Simulation summary

monoclinic NbWTi2O8 [Pm]
functional: r2SCAN
formation energy: -2.83 eV per atom

Nb2O5 [P2/m]
functional: PBE
volume: 14.1 Å³ per atom
lab value: Nb2O5 (C2/c): volume 11.91 Å³/atom (diffraction)

monoclinic Ge4SSe3 [Pm], (001) in-plane biaxial strain of -2%
functional: LDA
calculated band gap: 0.30 eV
lab value: GeS0.25Se0.75 (alloy, Pnma): band gap 1.27 eV (nanostructure, diffuse reflectance)

CuBr [Fm-3m]
functional: r2SCAN
elastic constant C44: 15.79 GPa
Poisson's ratio (Hill average): 0.389
longitudinal speed of sound in a polycrystal: 3.565 km/s
transverse speed of sound in a polycrystal: 1.520 km/s
elastic Debye temperature: 190.7 K
lab value: CuBr (F-43m): longitudinal speed of sound 3.33 km/s (single crystal, low temperature, resonant Brillouin scattering), Debye temperature 207 K (300 K)

brannerite-type cadmium metavanadate [C2/m]
functional: HSEsol
calculated band gap: 3.48 eV

WAsBr, two-dimensional crystal, strained +1% along both in-plane axes
functional: rev-vdW-DF2
lowest optical phonon at the zone centre (negative if imaginary): 133.4 cm⁻¹

monoclinic Si2GeSn [Cm], -3.6% axial strain in the [100] direction
functional: MACE-MPA-0 (machine-learned potential)
volume: 24.2 Å³ per atom

trigonal W2MoN3 [P3m1], (0001) in-plane biaxial strain of -2%
functional: PET-MAD-S 1.6 (machine-learned potential)
energy relative to the unstrained cell: 5.707 meV/atom
mean in-plane stress, positive in tension: -3.756 GPa

Sr2SbCl [P4/mmm]
functional: PBE
calculated band gap: 0.00 eV

SnSSe, sheet
functional: PBEsol
remark: without LO-TO splitting
highest zone-center phonon: 339 cm⁻¹

Au3Cd [Pm-3m], at 6 GPa
functional: AM05
volume: 16.8 Å³ per atom
lab value: Au3Cd (P4/mmm) at ambient pressure: volume 17.46 Å³/atom (diffraction)

trigonal Zn4S3Se [P3m1], +2% axial strain in the [11-20] direction
functional: HSE06@PBE
calculated band gap: 2.64 eV

YAlN2 [R-3m]
functional: LDA
formation energy: -1.68 eV per atom

hexagonal Pb3Si3N8 [P-6]
functional: PBE
volume: 14.2 Å³ per atom

monoclinic Ga3AlAs4 [Cm]
functional: HSE06@PBE
calculated smallest direct gap: 1.523 eV
lab value: Ga0.75Al0.25As (alloy, F-43m): band gap 1.81 eV (film, 300 K, direct, reflectivity)

cubic perovskite yttrium monoaluminate
functional: LAK
hole mass (harmonic mean over directions): 0.764 m_e

trigonal Ti3Nb3C4 [P-3m1], pressurized to 5 GPa
functional: r2SCAN
change in volume: -2.560 %

monoclinic CdHgCl4 [C2/m]
functional: PBE+D3(BJ)
formation energy: -0.92 eV per atom

tetragonal BaCaTi2O6 [P4/mmm]
functional: GLLB-SC
calculated band gap: 3.92 eV

trigonal Ba2NF [P-3m1], (0001) in-plane biaxial strain of +4.5%, no out-of-plane cell relaxation
functional: PW91
hole mass (harmonic mean over directions): 3.082 m_e

rhombohedral Li2Cd2NAs [R3m], pressurized to 10 GPa
functional: PBEsol
change in volume: -10.93 %

diantimony tritelluride, two-dimensional crystal, strained -0.5% along both in-plane axes
functional: PBE
calculated band gap: 0.77 eV

cubic copper cobaltite [Fd-3m]
functional: PBEsol
remark: doubtful
density of states within about 0.4 eV of the Fermi level: 0.614 states/eV per atom
spin polarisation near the Fermi level: -41.61 %
largest spin moment on one atom: 0.268 μB

hexagonal columbium carbide [P-6m2]
functional: PBE
density of states within about 0.2 eV of the Fermi level: 0.835 states/eV per atom
mean Fermi velocity: 3.576 10⁵ m/s